Hg5SSe2Te2 (Imm2) / Stillinger-Weber (force field) (remark: without LO-TO splitting) / ω_max(Γ): 330 cm-1
caesium niobate (P4mm) / MACE-MPA-0 (machine-learned potential) (remark: without LO-TO splitting) / ω_max(Γ): 812 cm-1
InGaTe2 (I4/mcm), +0.8% uniaxial strain along [001] / PET-OMAD-S (machine-learned potential) (remark: without LO-TO splitting) / ω_max(Γ): 210 cm-1
LuCuSSe (I41md) / PET-MAD-S 1.6 (machine-learned potential) (remark: without LO-TO splitting) / ω_max(Γ): 328 cm-1
orthorhombic ruthenium diboride, +2% uniaxial strain along [001], other dimensions held / r2SCAN meta-GGA (remark: without LO-TO splitting) / ω_max(Γ): 832 cm-1
Rb2AgI3 (P-3m1) / GGA-PBEsol (remark: without LO-TO splitting) / ω_max(Γ): 110 cm-1
CuAlTi2O6 (R3), -1% uniaxial strain along [1-100] / rigid-ion Morse (force field) (remark: without LO-TO splitting) / ω_max(Γ): 853 cm-1
In2GaAlO6 (Cm) / MACE-MPA-0+D3(BJ) (machine-learned potential) (remark: without LO-TO splitting) / ω_max(Γ): 721 cm-1
WMoSTe3 (P3m1), -2.4% uniaxial strain along [1-100] / rVV10 (remark: without LO-TO splitting) / ω_max(Γ): 380 cm-1
BaLi2Se2 (I4/mmm) / GGA-PBE (remark: without LO-TO splitting) / ω_max(Γ): 377 cm-1
CdZn3S3Se (P3m1), +4.5% biaxial strain in the (0001) plane / GGA-PBEsol (remark: without LO-TO splitting) / ω_max(Γ): 322 cm-1
CuHfN2 (P3m1) / PET-MAD-S 1.6 (machine-learned potential) (remark: without LO-TO splitting) / ω_max(Γ): 706 cm-1
TiAg (Pm-3m), on the lattice of LuAg / GGA-PBE (remark: without LO-TO splitting) / ω_max(Γ): 96 cm-1
CdHgPBr (Pmm2), +1% uniaxial strain along [010] / GGA-PBEsol (remark: without LO-TO splitting) / ω_max(Γ): 364 cm-1
Nb2Zr2C3N (R-3m) / PET-MAD-S 1.6 (machine-learned potential) (remark: without LO-TO splitting) / ω_max(Γ): 637 cm-1
KZnErH6 (P3m1) / MACE-MPA-0 (machine-learned potential) (remark: not the ground state; without LO-TO splitting) / ω_max(Γ): 1439 cm-1
Sb2S3, sheet / PW91 (remark: without LO-TO splitting) / ω_max(Γ): 279 cm-1
Th2Al (I4/mcm) / r2SCAN meta-GGA (remark: without LO-TO splitting) / ω_max(Γ): 272 cm-1
rutile stannic oxide (P42/mnm) / MACE-MPA-0 (machine-learned potential) (remark: without LO-TO splitting) / ω_max(Γ): 706 cm-1; vs lab value: highest zone-centre phonon 777 cm⁻¹ (rutile, single crystal, B2g mode)
rock-salt scandium mononitride (Fm-3m), +1.5% biaxial strain in the (001) plane / GGA-PBE (remark: without LO-TO splitting) / ω_max(Γ): 311 cm-1; vs lab value: ScN (Fm-3m): highest zone-centre phonon 340.7 cm⁻¹ (film, spectroscopic ellipsometry)
In2PAs (P-4m2) / r2SCAN meta-GGA (remark: without LO-TO splitting) / ω_max(Γ): 318 cm-1
zinc-blende SiGe (F-43m), -0.75% biaxial strain in the (001) plane / PET-OMAD-S (machine-learned potential) (remark: without LO-TO splitting) / ω_max(Γ): 409 cm-1; vs lab value: Si0.5Ge0.5 (diamond-type random alloy, Fd-3m): highest zone-centre phonon 490 cm⁻¹ (film, 300 K, Raman scattering)
LiZnF3 (Cmcm) / PET-MAD-S 1.6 (machine-learned potential) (remark: without LO-TO splitting) / ω_max(Γ): 463 cm-1
AlIn3PSb3 (R3m) / r2SCAN meta-GGA (remark: without LO-TO splitting) / ω_max(Γ): 349 cm-1